Computed values

NbZr3O8 (I4/mmm) by PBE → unit cell dimension a 5.090 angstrom, cell length c 10.18 angstrom, D<sub>calc</sub> 6.231 g cm⁻³, average nearest-neighbour interatomic distance 2.191 angstrom
RbNaO (P4/nmm), at 6 GPa by PBEsol → unit cell dimension a 4.178 angstrom, cell length c 6.223 angstrom, D<sub>calc</sub> 3.804 g cm⁻³, average nearest-neighbour interatomic distance 2.281 angstrom, shortest Na–neighbor distance in the first coordination shell 2.106 angstrom, longest Na–neighbour distance in the first coordination sphere 2.106 angstrom
Fe2TlP (Pnma) by PBE → unit cell dimension a 6.529 angstrom, b-axis lattice constant 6.311 angstrom, cell length c 5.889 angstrom
IrCoSi4 (R-3m), at 1.5 GPa by r²SCAN → unit cell dimension a 3.844 angstrom, cell length c 19.32 angstrom, D<sub>calc</sub> 7.325 g cm⁻³, average nearest-neighbour interatomic distance 2.305 angstrom, average nearest-neighbor distance at the 8-coordinate Ir site 2.442 angstrom
MnBaSb<sub>2</sub> (I4/mmm), (001) biaxial strain, ε = +1% by PBE → unit cell dimension a 4.504 angstrom, cell length c 24.34 angstrom, D<sub>calc</sub> 5.864 g cm⁻³, average nearest-neighbour interatomic distance 3.063 angstrom, shortest Sb–neighbor distance in the first coordination shell 2.742 angstrom, longest Sb–neighbour distance in the first coordination sphere 3.185 angstrom; vs experiment: unstrained MnBaSb2 (I4/mmm): a = 4.53, c = 24.34 Å (diffraction)
V<sub>3</sub>ZrO<sub>8</sub> (C2/m) by PBEsol → unit cell dimension a 9.142 angstrom, b-axis lattice constant 5.915 angstrom, cell length c 4.620 angstrom, D<sub>calc</sub> 4.946 g cm⁻³, average nearest-neighbour interatomic distance 1.923 angstrom, conventional-cell β 90.80 °
Ru<sub>3</sub>ZrC (Pm-3m) by PBE → unit cell dimension a 4.090 angstrom, D<sub>calc</sub> 9.864 g cm⁻³, average nearest-neighbour interatomic distance 2.214 angstrom, shortest Zr–neighbor distance in the first coordination shell 2.892 angstrom, longest Zr–neighbour distance in the first coordination sphere 2.892 angstrom
Al2Ga6Te3Se3S2 (Pm), at 4.5 GPa by r2SCAN+D3(BJ) → unit cell dimension a 6.470 angstrom, b-axis lattice constant 3.752 angstrom, cell length c 15.38 angstrom, D<sub>calc</sub> 5.141 g cm⁻³, average nearest-neighbour interatomic distance 2.412 angstrom, shortest Se–neighbor distance in the first coordination shell 2.423 angstrom
cobalt ditelluride (CoTe<sub>2</sub>) (Pa-3) by PBEsol → unit cell dimension a 6.230 angstrom, D<sub>calc</sub> 8.631 g cm⁻³, average nearest-neighbour interatomic distance 2.565 angstrom; vs experiment: a = 6.318 Å (pyrite, synthesized under high pressure); CoTe2 (marcasite, Pnnm): density 8 g/cm³ (from X-ray cell)
CrCa<sub>2</sub>OF<sub>6</sub> (Cc) by PBE+U → unit cell dimension a 10.81 angstrom, b-axis lattice constant 8.044 angstrom, cell length c 6.689 angstrom, conventional-cell β 118.6 °
diplatinum silicide (Pt<sub>2</sub>Si) (P6<sub>3</sub>/mmc), external pressure of 12 GPa by PBEsol → unit cell dimension a 4.093 angstrom, D<sub>calc</sub> 16.77 g cm⁻³, average nearest-neighbour interatomic distance 2.495 angstrom, shortest Pt–neighbor distance in the first coordination shell 2.363 angstrom, relative volume variation -5.471 %; vs experiment: Pt2Si (α, ZrH2 type, I4/mmm) at ambient pressure: density 15.196 g/cm³ (at 34 at.% Si, X-ray density)
rock-salt cesium chloride (Fm-3m) by PBEsol → unit cell dimension a 6.902 angstrom, D<sub>calc</sub> 3.401 g cm⁻³, average nearest-neighbour interatomic distance 3.451 angstrom; vs experiment: a = 7.034 Å (rock-salt), density 3.23 g/cm³ (halite type, high-temperature phase)
α-NaOH (Cmcm) by PBE → unit cell dimension a 3.436 angstrom, cell length c 3.421 angstrom, D<sub>calc</sub> 1.971 g cm⁻³, average nearest-neighbour interatomic distance 1.426 angstrom, shortest O–neighbor distance in the first coordination shell 0.973 angstrom, longest O–neighbour distance in the first coordination sphere 0.973 angstrom; vs experiment: a = 3.404 Å (alpha, orthorhombic, 300 K, Cmcm setting, synchrotron powder X-ray diffraction, on the paper's own axes), density 2.03 g/cm³
EuAgHg (Pnma) by PBE+U → unit cell dimension a 7.677 angstrom, b-axis lattice constant 4.949 angstrom, cell length c 8.574 angstrom
Sn<sub>3</sub>CuAu<sub>2</sub> (P6<sub>3</sub>/mcm), (0001) biaxial strain, ε = +2% by PBEsol → unit cell dimension a 7.513 angstrom, cell length c 5.333 angstrom, D<sub>calc</sub> 10.36 g cm⁻³, average nearest-neighbour interatomic distance 2.688 angstrom, shortest Cu–neighbor distance in the first coordination shell 2.667 angstrom, longest Cu–neighbour distance in the first coordination sphere 2.710 angstrom
TiHfSiGe (Pmm2), external pressure of 8 GPa by PBE → unit cell dimension a 3.747 angstrom, b-axis lattice constant 7.494 angstrom, cell length c 4.532 angstrom, D<sub>calc</sub> 8.537 g cm⁻³, average nearest-neighbour interatomic distance 2.616 angstrom, shortest Hf–neighbor distance in the first coordination shell 2.717 angstrom
Cd<sub>2</sub>SnCaSe<sub>4</sub> (C2/m), external pressure of 12 GPa by PBE → unit cell dimension a 12.79 angstrom, b-axis lattice constant 3.996 angstrom, cell length c 6.938 angstrom, D<sub>calc</sub> 6.658 g cm⁻³, average nearest-neighbour interatomic distance 2.772 angstrom, average nearest-neighbor distance at the 6-coordinate Ca site 2.823 angstrom
Sn<sub>3</sub>Ge (C2/m), -1.5% strain applied along the [100] axis by PBEsol → unit cell dimension a 11.21 angstrom, b-axis lattice constant 11.29 angstrom, cell length c 3.121 angstrom, D<sub>calc</sub> 7.211 g cm⁻³, average nearest-neighbour interatomic distance 2.789 angstrom, shortest Sn–neighbor distance in the first coordination shell 2.818 angstrom
Pd<sub>2</sub>Se<sub>3</sub>S (Pc), external pressure of 2 GPa by rev-vdW-DF2 → unit cell dimension a 6.148 angstrom, b-axis lattice constant 6.050 angstrom, cell length c 6.148 angstrom, D<sub>calc</sub> 6.998 g cm⁻³, average nearest-neighbour interatomic distance 2.408 angstrom, shortest S–neighbor distance in the first coordination shell 2.284 angstrom
lithium nitride hydride (Li<sub>4</sub>NH) (I4<sub>1</sub>/a) by PBE → unit cell dimension a 4.843 angstrom, cell length c 9.886 angstrom, D<sub>calc</sub> 1.225 g cm⁻³, average nearest-neighbour interatomic distance 1.934 angstrom; vs experiment: a = 4.877, c = 9.877 Å (293 K, diffraction)
HfTa2C3 (P2/m) by r²SCAN → unit cell dimension a 5.534 angstrom, b-axis lattice constant 3.192 angstrom, cell length c 7.821 angstrom, D<sub>calc</sub> 13.86 g cm⁻³, average nearest-neighbour interatomic distance 2.247 angstrom, conventional-cell β 90.13 °
CuAl (P4/nmm) by PBEsol → unit cell dimension a 3.205 angstrom, cell length c 5.191 angstrom, D<sub>calc</sub> 5.638 g cm⁻³, average nearest-neighbour interatomic distance 2.513 angstrom; vs experiment: CuAl (η, C2/m): density 5.31 g/cm³
Ti$_{2}$WMoTe$_{8}$ (P$\bar{6}$m2), +1.6% uniaxial strain along [1-100] by rev-vdW-DF2 → unit cell dimension a 3.677 angstrom, cell length c 27.48 angstrom, D<sub>calc</sub> 7.283 g cm⁻³, average nearest-neighbour interatomic distance 2.763 angstrom, shortest Ti–neighbor distance in the first coordination shell 2.771 angstrom, longest Ti–neighbour distance in the first coordination sphere 2.774 angstrom
Ta2NbCo9 (P-3m1), at 2.5 GPa by r²SCAN → unit cell dimension a 5.078 angstrom, cell length c 6.220 angstrom, D<sub>calc</sub> 11.78 g cm⁻³, average nearest-neighbour interatomic distance 2.538 angstrom, shortest Nb–neighbor distance in the first coordination shell 2.538 angstrom, longest Nb–neighbour distance in the first coordination sphere 2.539 angstrom